First-principles data

With PBEsol, we obtain for Mg2Y3Al (P-3m1, #164) a bulk modulus of 52 GPa.
With PBEsol, we obtain for SrMgAsH (P3m1, #156) (remark: doubtful: it relaxed to a cell whose proportions differ from the given one's by over 8%) a bulk modulus of 36 GPa.
Calculations on CaLaPt2Zn2 (P-3m1, #164) with MACE-MPA-0 (machine-learned potential) yield a bulk modulus of 61 GPa.
With r2SCAN, we obtain for Sr2Cu2SiGe (P-6m2, #187) a bulk modulus of 61 GPa.
With LDA, we obtain for PdBaAs (P-6m2, #187) a bulk modulus of 74 GPa.
With PBEsol, we obtain for Sc2HfN3 (P-3m1, #164) a bulk modulus of 233 GPa.
Calculations on TiW2O8 (P-3m1, #164) with PET-OMat-S+D3(BJ) (machine-learned potential) (remark: doubtful: the cell is unstable against strain in DFT) yield a bulk modulus of 47 GPa.
Calculations on LaCu2Zn2 (I4/mmm, #139) with BEEF-vdW yield a bulk modulus of 68 GPa.
With PBEsol, we obtain for AgZnAsO4 (I-4, #82) a bulk modulus of 46 GPa.
Calculations on Cd3HgZn2Se6 (P3m1, #156) with Stillinger-Weber (force field) yield a bulk modulus of 57 GPa.
Calculations on Zn3V2O8 (P-1, #2) with HISS yield a bulk modulus of 77 GPa. As measured, Zn3V2O8 (orthorhombic ambient phase, Cmce) has a bulk modulus of 120 GPa (300 K, high-pressure synchrotron powder XRD).
With PBEsol, we obtain for CuInAl3GaO8 (R3m, #160) a bulk modulus of 184 GPa.
Calculations on Rb2PI5 (I4mm, #107) with HISS yield a bulk modulus of 9 GPa.
With PET-OMat-S (machine-learned potential), we obtain for SrMg2PtZn (I4mm, #107) a bulk modulus of 46 GPa.
With PET-OMAD-S (machine-learned potential), we obtain for HgCd3Se2Te2 (Cmm2) a bulk modulus of 45 GPa.
Calculations on InGaAl2Sb4 (Amm2) with PBEsol yield a bulk modulus of 50 GPa.
With PBEsol, we obtain for Ru4Al3Ge (Im-3m, #229) a bulk modulus of 231 GPa.
With PET-MAD-S 1.6 (machine-learned potential), we obtain for TiTaWCu (F-43m) a bulk modulus of 170 GPa.
Calculations on Ti2NiPtGe2 (P-4m2, #115) with PET-OMAD-S (machine-learned potential) yield a bulk modulus of 152 GPa.
With PET-OMat-S (machine-learned potential), we obtain for LiFeCl4 (I-4, #82) (remark: doubtful: it relaxed to a cell whose proportions differ from the given one's by over 8%) a bulk modulus of 4 GPa.
Calculations on ScInO3 (Pnma, #62) with PBEsol yield a bulk modulus of 158 GPa.
Calculations on BaLiSn (P63/mmc, #194) with r2SCAN (remark: doubtful: it relaxed to a cell whose proportions differ from the given one's by over 8%) yield a bulk modulus of 24 GPa.
With PBEsol, we obtain for BeLiVO4 (I-4, #82) a bulk modulus of 59 GPa.
Calculations on Al3B2NP4 (R3m, #160) with PET-MAD-S 1.6 (machine-learned potential) yield a bulk modulus of 118 GPa.
With PET-OMat-S (machine-learned potential), we obtain for SrCaPd2Au8 (Imm2, #44) a bulk modulus of 98 GPa.
With PBEsol, we obtain for Cu2Hg2Ga2TeS5 (P1, #1) a bulk modulus of 69 GPa.
Calculations on Hf2ZrSe4Te2 (P3m1, #156) with rVV10 yield a bulk modulus of 32 GPa.
Calculations on FrAuS (Cmcm, #63) with PBEsol yield a bulk modulus of 14 GPa.
Calculations on VMo2 (P-3m1, #164) with PET-OMat-S (machine-learned potential) yield a bulk modulus of 231 GPa.
Calculations on Mg2ScCu (F-43m) with MACE-MPA-0 (machine-learned potential) yield a bulk modulus of 56 GPa.
With EAM (force field), we obtain for Pd5Ni (P4/mmm, #123) a bulk modulus of 181 GPa.
Calculations on ZnGa2Se3Te (P1, #1) with PBEsol yield a bulk modulus of 40 GPa.